DFT results

Q: What does PBE give for BaSrTi₂O₆ (space group Fm3̄m)?
A: The volume per atom is 12.8 Å3/atom.

Q: What does r2SCAN+rVV10 give for a neutral vacant Cr site (6-fold site) in Cr₂F₅ (space group C2/c) (28 atoms/cell)?
A: The total magnetic moment per cell is 22 μ_B and the largest atomic spin magnetic moment is 2.506 μ_B.

Q: What does WC give for a free-standing 2D crystal of V₂Cl₂FBr₃?
A: The net magnetic moment μ is 0.50 Bohr magnetons per atom.

Q: What does PBEsol give for WTeMo2O12 (space group P4) (remark: doubtful)?
A: The hole effective mass m_h* harmonically averaged over directions is 1.818 mₑ.

Q: What does HSE06@PBE give for the (110) face of NaSi₂N₃ (space group Cmc2₁) (slab thickness = 9.5 Å)?
A: The E_vac − E_VBM is 5.37 eV.

Task: estimate the EAM (force field) result for CoPd₂Ni (space group Pmm2).
Answer: bulk elastic modulus 174 GPa

Task: estimate the PET-MAD-S 1.6 (machine-learned potential) result for Mo₃ReS₅Te₂Se (space group Pm) (remark: doubtful: it includes the strain energy of another functional's geometry).
Answer: E_mix (ref. Mo₃ReS₅Se₃ and Mo₃ReS₅Te₃, both Pm) -3.657 meV/atom

Q: What does PBE give for the neutral H interstitial in WSiC₂ (space group P6₃mc) (32 atoms/cell)?
A: The DOS within ~0.4 eV of E_F is 0.387 states/eV per atom.

Q: What does PBE give for Li₂CuMo₂O₈ (space group P1̄)?
A: The volume per atom is 11.4 Å3/atom.

Q: What does PBEsol give for a free-standing 2D crystal of In₂GaSe₃ (remark: doubtful: it includes the strain energy of another functional's geometry)?
A: The heat of formation is -0.47 eV atom⁻¹.

Task: estimate the PBE result for W₂MoSi₆ (space group C222) (remark: doubtful: it includes the strain energy of another functional's geometry).
Answer: heat of formation -0.33 eV atom⁻¹

Q: What does LDA give for the (001) surface of TiB (space group Pnma) (6.7 Å film)?
A: The E_surf is 3.56 J m-2.

Task: estimate the PBEsol result for Fe2Co (space group R32).
Answer: a-axis length 4.198 Å and lattice parameter c 11.56 Å

Task: estimate the PBEsol result for InGaSc₃AlN₆ (space group Cm).
Answer: volumetric mass density 4.512 g/cc, mean distance to the closest neighbouring atom 1.998 Å, a-axis length 12.02 Å, cell length b 3.389 Å, lattice parameter c 7.968 Å and ∠(a, c) of the conventional cell 102.7 deg

Q: What does PBE give for MgLa₂TiO₆ (space group P2₁/c)?
A: The volume per atom is 12.5 Å3/atom.
In the lab, it shows a volume of 12.10 Å³/atom (diffraction).

Q: What does SCAN give for a neutral vacant Ga site (site 1 of 2) in Ga₂AlN₃ (space group P3m1) (24-atom simulation cell, with respect to the elemental phases) (remark: doubtful: it includes the strain energy of another functional's geometry)?
A: The formation energy E_f is 6.96 eV.